DFT results

[PBEsol] chalcopyrite AgAlS2 (I-42d): volume per atom = 20.7 Å³ per atom; vs experimental value: volume = 20.80 Å³/atom (diffraction)
[r²SCAN] Na3BrI2 (Immm, orthorhombic), neutral iodine-on-bromine antisite, 30 atoms/cell: mean outward relaxation of the nearest neighbours around the defect = 0.125 angstrom, greatest distance moved by any host atom = 0.127 angstrom
[WC] V13Mo3 (Amm2), neutral V vacancy (site 3 of 7), 32-atom cell, Mo-rich (remark: doubtful: it includes the strain energy of another functional's geometry): E_f = 3.05 eV
[PBEsol] InNi2La (11-20) surface (R-3m, rhombohedral), slab thickness = 8.8 Å: surface energy σ = 1.27 J m-2